First-principles data

InAl2N3 (P3m1), at 4.5 GPa by HSE06 => theoretical band gap 2.39 eV
Na2AlGaS4 (I-4) by evGW@r²SCAN => theoretical band gap 5.58 eV
Cd5SSeTe3 (R3m), +1.6% strain applied along the [0001] axis by HSE06 => theoretical band gap 0.91 eV
CdZn3Se4 (P-4m2), +0.75% biaxial strain in the (110) plane by DD-r²SCANH => theoretical band gap 2.30 eV; vs experimental value: CdZn3Se4 (alloy, F-43m): band gap = 2.46 eV (film, 15 K, photoluminescence)
AgCuGa2O4 (P-6m2), -2.4% equibiaxial strain in (0001) by r²SCANh => theoretical band gap 1.48 eV
Al2TeSe (R3m), with the lattice vectors of Ga2TeSe by HSEsol => theoretical band gap 1.41 eV
Ba2AlO3Cl (P4/nmm) by HSE06 => theoretical band gap 4.63 eV
SnSi6C (Pm), biaxially strained by -2.25% in the (100) plane, cell otherwise fixed by HISS => theoretical band gap 0.00 eV
RbK2LaBr6 (R3) by N12-SX => theoretical band gap 5.86 eV
HfNbTi2N4 (Cmmm) by HISS => theoretical band gap 0.00 eV
Zr4PdPt3Ge4 (P-43m) by DD-r²SCANH => theoretical band gap 1.33 eV
MgGeP2 (P-4m2) by M05 => theoretical band gap 1.86 eV; vs experimental value: MgGeP2 (sphalerite, F-43m): band gap = 2.0 eV
In3P2N (Imm2) by HSE06 => theoretical band gap 0.24 eV
CaZn3SeTe3 (R3m), -0.8% equibiaxial strain in (0001) by PBEsol => theoretical band gap 1.30 eV
hexagonal FeGe, -3.6% strain applied along the [1-100] axis by HSE06 => theoretical band gap 0.00 eV; vs experimental value: unstrained FeGe (hexagonal kagome (CoSn type), P6/mmm): band gap = 0 eV (metallic, no gap)
Cd2Hg2SSe2Te (Amm2) by HSE12s => theoretical band gap 0.31 eV
AlN (R3m), -1.6% strain applied along the [0001] axis by HSE06 => theoretical band gap 5.07 eV; vs experimental value: unstrained AlN (wurtzite, P63mc): band gap = 6.2 eV (298 K)
K3RbAg2Bi2 (Pm) by BLYP => theoretical band gap 0.64 eV
Mg2Zn6S5Se3 (P3m1), with the lattice vectors of Cd2Zn6S5Se3 by HSE06 => theoretical band gap 2.68 eV
Zn2Hg2STe3 (R3m), on the lattice of Cd2Hg2STe3 by r2SCAN => theoretical band gap 0.00 eV
Mg2PtAg (Fm-3m) by vdW-DF3-opt1 => theoretical band gap 0.00 eV
Ti2Ru2C3 (C2/m) by HISS => theoretical band gap 0.00 eV
GaBNAs (Pmc21) by HSE12 => theoretical band gap 0.87 eV
Ca3BBiO3 (P63/mmc), with the lattice vectors of Ca3BSbO3 by SCAN+rVV10 => theoretical band gap 2.34 eV